* ZnZr4GeC2 (P-6m2), -2.4% uniaxial strain along [11-20]: PBE volume per atom 16.7 Å³/atom
* Na (Im-3m): r2SCAN volume per atom 37.8 Å³/atom [expt.: volume = 39.49 Å³/atom (293 K, diffraction)]
* CuAu-I-type GaAs0.5Sb0.5, -2.4% biaxial strain in the (001) plane: r2SCAN+SOC volume per atom 25.0 Å³/atom
* orthorhombic perovskite ZrSrO3 (Pnma), +0.75% biaxial strain in the (001) plane: rigid-ion Morse (force field) volume per atom 14.2 Å³/atom [expt.: unstrained ZrSrO3 (Pnma): volume = 13.79 Å³/atom (diffraction)]
* Ti2SiCN2 (P3m1): optB88-vdW volume per atom 9.4 Å³/atom
* lanthanum indium nitride LaInN2 (P4/mmm), at 12 GPa: PET-OMat-S (machine-learned potential) volume per atom 15.0 Å³/atom
* CoRhPt2Cu2 (Pmm2): PBEsol volume per atom 13.0 Å³/atom
* Zn3Mg3STe5 (P3m1): PBEsol volume per atom 28.7 Å³/atom